Calculated properties

When rhombohedral LiO3Os in R-3c, No. 167 is calculated with DFT-PBEsol, the lattice constant a is 5.096 Å, the lattice constant c is 13.01 Å, the density is 8.348 g/cm³, the mean distance to the nearest neighbour is 1.910 Å, the shortest distance from Li to its first shell of neighbours is 1.903 Å and the longest distance from Li to its first shell of neighbours is 1.903 Å. In experiments on it, a = 5.07, c = 13.224 Å (centrosymmetric R-3c, 300 K, neutron diffraction).
When HfCl4 in P2/c is calculated with PBE+D3(BJ), the lattice constant a is 6.308 Å, the lattice constant b is 7.387 Å, the lattice constant c is 6.175 Å, the density is 3.899 g/cm³, the mean distance to the nearest neighbour is 2.376 Å and the β of the conventional cell is 108.6 °. In experiments on it, a = 6.327, b = 7.377, c = 6.2 Å (diffraction, on the paper's own axes) and the density is 3.9 g/cm³.
We ran DFT-PBEsol on rutile TiO2 in P42/mnm and found that its lattice constant a is 4.594 Å, its lattice constant c is 2.943 Å, its density is 4.270 g/cm³ and its mean distance to the nearest neighbour is 1.944 Å. Experiment gives it a = 4.58, c = 2.95 Å (rutile) and a density of 4.1 g/cm³ (rutile, powder).
When KFe2S6 in Fd-3m is calculated with DFT-PBE (remark: not the ground state), the lattice constant a is 11.43 Å, the density is 3.052 g/cm³, the mean distance to the nearest neighbour is 2.374 Å, the shortest distance from Fe to its first shell of neighbours is 2.261 Å and the longest distance from Fe to its first shell of neighbours is 2.261 Å.
When orthorhombic AuCuSn2 in Imm2, No. 44 is calculated with DFT-PBEsol, the lattice constant a is 4.226 Å, the lattice constant b is 21.11 Å, the lattice constant c is 7.352 Å, the density is 10.09 g/cm³, the mean distance to the nearest neighbour is 2.650 Å and the shortest distance from Au to its first shell of neighbours is 2.628 Å.
When trigonal Si5Sn7 in P3m1, No. 156 (+1.2% axial strain in the [11-20] direction) is calculated with DFT-PBEsol, the lattice constant a is 4.243 Å, the lattice constant c is 21.43 Å, the density is 4.786 g/cm³, the mean distance to the nearest neighbour is 2.589 Å, the shortest distance from Sn to its first shell of neighbours is 2.600 Å and the longest distance from Sn to its first shell of neighbours is 2.787 Å.
We ran PBE+U on monoclinic FeO4P and found that its lattice constant a is 5.615 Å, its lattice constant b is 7.577 Å, its lattice constant c is 9.326 Å and its β of the conventional cell is 119.3 °. In experiments on it, a = 5.48 Å (powder, diffraction, on the paper's own axes).
We ran DFT-PBEsol on orthorhombic N2NbV in Pmm2, No. 25 and found that its lattice constant a is 2.842 Å, its lattice constant b is 5.491 Å, its lattice constant c is 9.805 Å, its density is 7.460 g/cm³, its mean distance to the nearest neighbour is 2.101 Å and its shortest distance from Nb to its first shell of neighbours is 2.134 Å.
We ran DFT-PBE on monoclinic CInN2Ti2 in Cm, No. 8 (-1% axial strain in the [100] direction) and found that its lattice constant a is 13.65 Å, its lattice constant b is 3.135 Å, its lattice constant c is 6.377 Å, its density is 6.273 g/cm³, its mean distance to the nearest neighbour is 2.125 Å and its shortest distance from C to its first shell of neighbours is 2.092 Å.
We ran DFT (r2SCAN) on tetragonal BiNbO6Pb2 in P4/mmm, No. 123 and found that its lattice constant a is 4.239 Å, its lattice constant c is 8.454 Å, its density is 8.879 g/cm³, its mean distance to the nearest neighbour is 2.234 Å, its shortest distance from Pb to its first shell of neighbours is 2.993 Å and its longest distance from Pb to its first shell of neighbours is 3.004 Å.
We ran DFT (r2SCAN) on sulvanite-type Cu3Se4Ta (+1.6% axial strain in the [111] direction) and found that its lattice constant a is 5.681 Å, its density is 6.227 g/cm³, its mean distance to the nearest neighbour is 2.443 Å, its shortest distance from Se to its first shell of neighbours is 2.442 Å, its longest distance from Se to its first shell of neighbours is 2.464 Å and its mean transverse strain is -0.420 %. As measured, unstrained Cu3Se4Ta (P-43m) has a = 5.664 Å (powder).
When rhombohedral CoO2Pt in R-3m, No. 166 is calculated with DFT-PBE, the lattice constant a is 2.853 Å, the lattice constant c is 17.91 Å, the density is 11.29 g/cm³, the mean distance to the nearest neighbour is 1.938 Å, the shortest distance from Co to its first shell of neighbours is 1.914 Å and the longest distance from Co to its first shell of neighbours is 1.914 Å. Experiment gives it a = 2.823, c = 17.808 Å (delafossite, hexagonal setting, powder XRD).
We ran DFT-PBE on orthorhombic GeSiTaZr in Pmm2, No. 25 (at 8 gigapascals) and found that its lattice constant a is 3.716 Å, its lattice constant b is 7.598 Å, its lattice constant c is 4.704 Å, its density is 9.322 g/cm³, its mean distance to the nearest neighbour is 2.640 Å and its shortest distance from Si to its first shell of neighbours is 2.613 Å.
When CdZnCl4 in C2/m is calculated with PBE+D3(BJ), the lattice constant a is 11.91 Å, the lattice constant b is 3.693 Å, the lattice constant c is 6.457 Å, the density is 3.807 g/cm³, the mean distance to the nearest neighbour is 2.511 Å and the β of the conventional cell is 100.8 °.
We ran r2SCAN+rVV10 on cubic FTl in Fm-3m, No. 225 and found that its lattice constant a is 5.512 Å, its density is 8.857 g/cm³ and its mean distance to the nearest neighbour is 2.756 Å. In experiments on FTl (Pbcm), the density is 8.23 g/cm³ (277 K).
We ran DFT (LDA) on rutile-type O2Si and found that its lattice constant a is 4.163 Å, its lattice constant c is 2.673 Å, its density is 4.308 g/cm³, its mean distance to the nearest neighbour is 1.760 Å, its shortest distance from O to its first shell of neighbours is 1.760 Å and its longest distance from O to its first shell of neighbours is 1.798 Å. When it is measured, a = 4.179, c = 2.665 Å (powder) and the density is 4.287 g/cm³ (stishovite, calculated from cell).